First-principles data

formula, space group, system, functional, magnetic moment [μB/atom], expt.
GdCoPbSi2, Ama2, -, HISS, 1.4, -
CuMoO4, Cmcm, -, optB88-vdW, 0.2, -
Co₂LaP, Cmmm, ferromagnetic (100) sheets with alternating magnetization, r2SCAN meta-GGA, 0.0, -
full-Heusler Co₂MnGe, -, "+2% biaxial strain in (111), no Poisson relaxation", DFT-LDA, 1.3, unstrained Co2MnGe (Fm-3m): saturation moment per atom = 1.232 μB
VTiHfTe₆, P3m1, -, vdW-DF-C09, 0.1, -
cubic perovskite barium ruthenate, -, pressurized to 12 GPa, r²SCAN+rVV10, 0.4, "BaRuO3 (3C cubic perovskite, Pm-3m) at ambient pressure: saturation moment per atom = 0.16 μB"
Co₃Ir, Imm2, +1.6% (001) biaxial strain, AM05, 1.3, -
MnInGe, P4/nmm, -, DFT-LDA, 0.6, -
TaWMo4CoIr, Pmm2, -, DFT (PBEsol), 0.1, -
NpSi, P2₁/m, +1.5% (100) biaxial strain, DFT-LDA, 0.0, -
Zn2Fe3Ge, R-3m, on the lattice of Mg2Fe3Ge, WC, 1.0, -
Pu2Pt2Sn, P4/mbm, -, HISS, 2.1, -
Fe₆BSi₂, P6̄2m, -, AM05, 1.4, -
InGdCl₆, C2/c, -, rev-vdW-DF2, 0.9, -
UAl3, Pm-3m, -, r2SCAN meta-GGA, 0.0, -
AlPdNi₂, P4/mmm, at the lattice parameters of PdPt₂Al, OFR2, 0.2, -